Calculated properties

Within DFT (LDA), MnP-type PdGe (space group Pnma) is found to have a cell volume per atom of 15.6 Å3/atom. Experimentally, it has a volume of 15.75 Å³/atom (diffraction). Within MACE-MPA-0 (machine-learned potential), CoMo3B3 (space group Cmcm) is found to have a cell volume per atom of 10.3 Å3/atom. Within PET-OMAD-S (machine-learned potential), MgHg2SeTe2 (space group I-4m2) is found to have a cell volume per atom of 32.2 Å3/atom. Within MACE-MPA-0+D3(BJ) (machine-learned potential), BiBr3 (space group P-31m) is found to have a cell volume per atom of 35.7 Å3/atom. In experiments on BiBr3 (C2/m), the volume is 36.37 Å³/atom (diffraction). Within DFT (LDA), Al (space group Fm-3m) is found to have a cell volume per atom of 15.9 Å3/atom. In experiments on Al (Fm-3m), the volume is 16.60 Å³/atom (diffraction). Sc2YLaO6 (space group I-42m) was studied in DFT-PBEsol, where its cell volume per atom equals 12.5 Å3/atom. Within DFT-r2SCAN, Nb2O5 (space group Pbam) is found to have a cell volume per atom of 17.2 Å3/atom. Measurements on Nb2O5 (C2/c) find a volume of 11.91 Å³/atom (diffraction). Within DFT-r2SCAN, Li3PSe2S2 (space group Fmm2) is found to have a cell volume per atom of 21.2 Å3/atom. Within DFT-PBEsol, Mo2TaZrSi8 (space group C222) is found to have a cell volume per atom of 14.3 Å3/atom. Within DFT-r2SCAN, In5As2Sb3 (space group R3m) is found to have a cell volume per atom of 32.5 Å3/atom. Within PET-MAD-S 1.6 (machine-learned potential), Ga6TaY (space group I4mm) (remark: doubtful: it relaxed to a cell whose proportions differ from the given one's by over 8%) is found to have a cell volume per atom of 17.9 Å3/atom. Within GFN1-xTB (tight binding), Ge7C (space group P-43m) is found to have a cell volume per atom of 21.3 Å3/atom. rock-salt ZrC (space group Fm-3m) was studied in MACE-MPA-0 (machine-learned potential), where its cell volume per atom equals 13.2 Å3/atom. In experiments on it, the volume is 12.98 Å³/atom (298 K, diffraction). LiSbTe2 (space group R-3m) was studied in PET-OMAD-S (machine-learned potential), where its cell volume per atom equals 27.3 Å3/atom. RuIrSe4 (space group P21/c) was studied in DFT (LDA), where its cell volume per atom equals 17.7 Å3/atom. vacancy-ordered double perovskite HfCs2Cl6 was studied in DFT-PBEsol, where its cell volume per atom equals 30.6 Å3/atom. Within MACE-MPA-0 (machine-learned potential), cubic GaMo4Se8 is found to have a cell volume per atom of 21.0 Å3/atom. Experimentally, GaMo4Se8 (F-43m) has a volume of 20.42 Å³/atom (300 K, diffraction). AgBr (space group F-43m) was studied in AM05, where its cell volume per atom equals 30.3 Å3/atom. When AgBr (Fm-3m) is measured, the volume is 24.07 Å³/atom (diffraction). Within optB88-vdW, MoWTe2S2 (space group P3m1) is found to have a cell volume per atom of 22.2 Å3/atom. Within r2SCAN+rVV10, ordered SnSe1.75S0.25 (space group P3m1) is found to have a cell volume per atom of 25.9 Å3/atom. Within PET-OMat-S (machine-learned potential), Sn3TiS4TeSe3 (space group R3m) is found to have a cell volume per atom of 26.1 Å3/atom. Mg2SiGeO6 (space group Cm) was studied in DFT (LDA), where its cell volume per atom equals 9.5 Å3/atom. Within MACE-MPA-0 (machine-learned potential), TaY2LaO7 (space group Cmcm) is found to have a cell volume per atom of 14.1 Å3/atom. Ti2SiO6 (space group C2) was studied in DFT-PBE, where its cell volume per atom equals 18.0 Å3/atom. Within DFT-PBEsol, Ir2RuSi6 (space group I4/mmm) is found to have a cell volume per atom of 15.2 Å3/atom. AgBaAs (space group P63/mmc) was studied in PET-MAD-S 1.6 (machine-learned potential), where its cell volume per atom equals 27.8 Å3/atom. When it is measured, the volume is 27.32 Å³/atom (diffraction). Within DFT-PBE, ordered Si0.5Sn0.25Ge0.25 (space group Pm) is found to have a cell volume per atom of 24.8 Å3/atom. Sn2ZrHfPb4O12 (space group Amm2) was studied in DFT-PBEsol, where its cell volume per atom equals 14.0 Å3/atom. cubic TiS2 (space group Fd-3m) was studied in DFT-PBE, where its cell volume per atom equals 19.7 Å3/atom. Experimentally, TiS2 (C2/m) has a volume of 39.12 Å³/atom (diffraction). TaZrN (space group P31m) was studied in DFT-PBEsol, where its cell volume per atom equals 14.2 Å3/atom. Within PET-MAD-S 1.6 (machine-learned potential), GaIn2Sc3N6 (space group P2/m) is found to have a cell volume per atom of 11.4 Å3/atom. PbSn3Se4 (space group Pm-3m) was studied in PET-OMAD-S (machine-learned potential), where its cell volume per atom equals 26.9 Å3/atom.